| crystal | symmetry | case | method | remark | result | expt. |
|---|---|---|---|---|---|---|
| high-temperature clinoenstatite (MgSiO3) | C2/c | - | rigid-ion Morse (force field) | - | cell volume per atom 11.0 Å³/atom | MgSiO3 (Pbca): volume = 10.41 Å³/atom (diffraction) |
| cubic BaFeO3 | Pm-3m, cubic | [001]–[110] shear strain: +0.75% | DFT-r2SCAN | - | calculated energy gap 0.00 eV | - |
| orthorhombic ordered InP0.25As0.75 | Pmm2, orthorhombic | (001) biaxial strain, ε = +1.2% | PET-OMat-S (machine-learned potential) | without LO-TO splitting | highest Γ-point phonon frequency 284 cm-1 | - |
| orthorhombic TaW2 | Fmmm, orthorhombic | (001) biaxial strain, ε = +0.75% | SevenNet-0 (machine-learned potential) | - | strain-induced change in total energy 1.633 meV per atom; mean in-plane stress σ_∥ (positive = tensile) 2.051 GPa | - |
| trigonal YSc4BN6 | P3m1, trigonal | - | PET-MAD-S 1.6 (machine-learned potential) | - | heat of formation -1.52 eV per atom | - |
| tetragonal SnO2 | I4/m, tetragonal | [001] axis strained by +1.6%, remaining dimensions unchanged | vdW-DF-cx | - | calculated E_g (direct) 1.441 eV | unstrained SnO2 (rutile, P42/mnm): band gap = 3.5 eV |
| HfTiSe2Te2 | - | sheet, uniaxial ε = +0.5% along the shortest lattice translation | DFT-PBE | - | lateral strain ε_lat (in-plane) -0.113 % | - |
| tetragonal GeSc2Se2Te2 | I-4m2, tetragonal | [100] axis strained by +2.25%, remaining dimensions unchanged | DFT-PBE | doubtful: the gap is so narrow that the bands may be inverted | hole conductivity effective mass (directional harmonic mean) 0.435 m_e | - |
| rhombohedral Ti4HfCN4 | R3m, rhombohedral | -2% [11-20] uniaxial strain | DFT-PBE | - | average DOS within approximately ±0.2 eV of the Fermi level 0.382 states/eV per atom; strain-induced change in total energy 5.664 meV per atom; σ (uniaxial, tension positive) -8.912 GPa | - |
| filled skutterudite LaRu4P12 | - | - | PET-OMAD-S (machine-learned potential) | - | cell volume per atom 15.3 Å³/atom | - |
| VS2 | - | sheet | DFT-PBEsol | - | work function 5.46 eV | - |
| TaNbO5 | P2/m | -1.5% uniaxial strain along [010] | DFT-PBEsol | - | distance from oxygen to the furthest atom in its first coordination sphere 1.918 Å; average lateral strain -0.423 % | - |
| layered α-LiAlO2 | - | (0001) biaxial strain, ε = +0.75% | PBEsol+D3(BJ) | - | cell volume per atom 8.1 Å³/atom | unstrained LiAlO2 (P41212): volume = 10.43 Å³/atom (345 K, diffraction) |
| RbF | Fm-3m | -1% uniaxial strain along [110] | PET-MAD-S 1.6 (machine-learned potential) | - | cell volume per atom 22.2 Å³/atom | unstrained RbF (Fm-3m): volume = 22.43 Å³/atom (diffraction) |
| Ca3AsSb | Pmm2 | - | RPBE | - | average electron effective mass 0.79 m_e | - |
| CuNiO4 | - | sheet | DFT (LDA) | - | average DOS within approximately ±0.2 eV of the Fermi level 0.658 states/eV per atom; largest local magnetic moment (spin contribution) 0.000 μB | - |